Calculated properties

| Crystal | Symmetry | System | Theory | Remark | Result | experimental value |
|---|---|---|---|---|---|---|
| KAuF4 | I4/mcm | neutral F interstitial, 24-atom cell | HSE06@PBE | doubtful | calculated widest gap in the density of states around EF 2.293 eV | - |
| RuIrO₄ | P4̄2₁m, tetragonal | Sb_Ir, 1 in 4 | DFT (r2SCAN) | - | D(E) averaged from about 0.4 eV below to about 0.4 eV above EF 0.435 states/eV per atom | - |
| tetragonal tin(II) oxide | - | 2D sheet, 1 layer | rev-vdW-DF2 | - | cleaving energy 0.4 J/m² | - |
| ordered Sc₀.₆Al₀.₄N | C2/m, monoclinic | (100) surface plane, 13.3 Å film | DFT (PBE) | doubtful: it includes the strain energy of another functional's geometry | surface formation energy 3.3 J/m² | - |
| ordered Sn₀.₁₂₅Si₀.₈₇₅C | Cm, monoclinic | V_C⁰ (site 5 of 8), 32-atom cell | HSE06@PBE | - | calculated widest gap in the density of states around EF 0.879 eV; calculated energy separation between the highest filled and lowest empty states 0.353 eV | - |
| SnGeO4 | P-421m | (100) surface, 6.9 Å film | DFT (PBEsol) | - | average nearest-neighbor distance 1.897 Å; film thickness t from the outermost nuclear positions 6.706 Å; shortest nearest-neighbor distance 1.822 Å | - |
| ordered HfS₁.₂₅Se₀.₇₅ | Cm, monoclinic | 2D sheet, 1 layer | r2SCAN+D3(BJ) | - | calculated direct gap Eg,dir 1.285 eV | - |
| 2H-tantalum disulphide | P6₃/mmc, hexagonal | 2D sheet, 3 layers | PBE+D3(BJ) | - | workfunction 6.0 eV | TaS2 (P63/mmc): work function = 5.6 eV |